Computed values

* orthorhombic germanium(II) selenide, nanosheet, 4 layers: HSE06@PBE ionization potential 4.8 eV [experiment: GeSe (orthorhombic (GeS-type, Pnma)): ionisation energy 5.47 eV (photoemission)]
* Si2 Sn1 (space group Imm2), (010) surface plane, 6.2 Å film, hydrogen-capped: PBE ionization potential 4.8 eV
* cadmium germanium nitride (CdGeN2), (11-20)-oriented film, about 8 Å thick (on the ordered crystal's own axes), with Hg for the outermost Cd: LDA ionization potential 5.7 eV
* ordered In0.6Ga0.4P0.8As0.2 (space group R3m), (11-20) surface plane, 6.2 Å film: PBE ionization potential 5.2 eV
* zinc-blende AlP (space group F-43m), (110) surface, 5.8 Å film: PBE+D3 ionization potential 5.3 eV
* S1 Se1 Sn1 (space group P63mc), nanosheet, 4 layers: rev-vdW-DF2 (remark: doubtful) ionization potential 6.6 eV
* S6 Sn2 Ti1 (space group C2/m), nanosheet, 2 layers: PBEsol ionization potential 6.4 eV
* indium(II) telluride (InTe) (space group P63/mmc), nanosheet, 1 layer: PBEsol+D3 ionization potential 5.3 eV
* Al1 As1 In2 Sb2 (space group Imm2), (010) surface plane, 19.9 Å film: PBE ionization potential 4.4 eV
* Ag2 Hg1 Si1 Te4 (space group I-42m), (100) surface plane, 15.7 Å film: PBEsol ionization potential 5.4 eV
* ordered AlP0.8As0.2 (space group I-4), (100) surface plane, 17.4 Å film: SCAN ionization potential 5.4 eV
* stishovite (silicon(IV) oxide) (space group P42/mnm), (100) surface plane, 6.4 Å film: PBEsol ionization potential 8.7 eV [experiment: SiO2 (amorphous): ionisation energy 9.4 eV]
* RbBiO2 (space group C2/c), (001) surface, 7.6 Å film: PBEsol ionization potential 4.4 eV
* ordered AlAs0.5Sb0.5 (space group P3m1), (11-20) surface plane, 6.3 Å film: HSE06@PBE ionization potential 5.4 eV
* Hf1 S1 Se1 (space group P3m1), nanosheet, 1 layer: PBEsol (remark: doubtful) ionization potential 6.0 eV
* HfSe2 (space group P63/mmc), sheet, 4 layers: PBE ionization potential 5.7 eV
* antimony(III) sulfide (Sb2S3) (space group Pnma), nanosheet, 1 layer: PBE0@PBE ionization potential 6.1 eV
* H1 In1 O2 (space group Pmn21), (100) surface plane, 10.0 Å film: HSE06@PBE ionization potential 7.8 eV
* Zn2STe (space group R3m), (11-20) surface, 4.0 Å film: PBE0@PBE ionization potential 6.8 eV
* Ga2PBi (space group R3m), (11-20) surface, 4.2 Å film: AM05 ionization potential 4.7 eV
* ilmenite-type lithium metatantalate (space group R-3), (0001) surface plane, 14.5 Å film: PBEsol ionization potential 6.8 eV
* tin(IV) oxide (SnO2) (space group P3221), (0001) surface plane, 14.6 Å film: r2SCAN ionization potential 7.7 eV [experiment: SnO2 (P42/mnm): ionisation energy 8.6 eV]
* Pb2 Se1 Sn1 Te2 (space group P-3m1), (10-10) surface plane, 15.7 Å film: PBE ionization potential 4.4 eV
* monoclinic zirconium oxide (space group P21/c), (001) surface plane, 10.4 Å film: HSE06@PBE ionization potential 8.2 eV